Computed values

r2SCAN predicts that LaCoNi4 (#65) has a mass density of 8.42 g/cm^3, an E_hull (compound itself excluded from the hull) of 33 meV atom⁻¹, an E_coh of 4.72 eV per atom and an electronic DOS g(E_F) of 0.61 per eV per atom.
r2SCAN+rVV10 predicts that the (001) surface of scheelite-type CaMoO4 (I41/a) has a semilocal electron affinity χ = E_vac − E_C of 4.00 eV and an ionization energy (IE) calculated with a semilocal XC functional of 7.78 eV.
r2SCAN predicts that the (130) surface of Ti3SnO (#63) has an E_surf of 1.2 J m-2.
r2SCAN predicts that Y15GaGe16O56 (#8) has an atomic volume of 11 Å³/atom.
In the lab, LaSe2 (P21/c) shows a band gap of 1.06 eV (film, optical transmission). G0W0 with spin-orbit coupling gives LaSe2 (#14) a calculated band gap of 0.8 eV.
HSE06 predicts that K2SnTe3 (#64) has a calculated band gap of 1.6 eV.
an estimate of Ce³⁺'s light (r2SCAN+U ΔSCF and a learned potential's force constants, scaled to measurement) predicts that Ca2YSbO6 (#14) has an estimated Ce³⁺ 5d→4f emission energy of 2.45 eV.
r2SCAN+rVV10 gives ordered CaZr0.5Ti0.5GeO5 (#2) an enthalpy of formation of -3.0 eV per atom.